According to r2SCAN with spin–orbit coupling, TlLa5S8 (I-4) has a r2SCAN+SOC band gap of 1.70 eV.

At the r2SCAN with spin–orbit coupling level, KMgAlF6 (Imma) shows a r2SCAN+SOC band gap of 7.40 eV.

At the r2SCAN with spin–orbit coupling level, C10H8Br2CdN2 (#50) shows a r2SCAN+SOC band gap of 2.51 eV.

At the r2SCAN with spin–orbit coupling level, zirconium diselenide (#187) shows a r2SCAN+SOC band gap of 0.13 eV. Measurements on ZrSe2 (1T, P-3m1) find a band gap of 1.2 eV.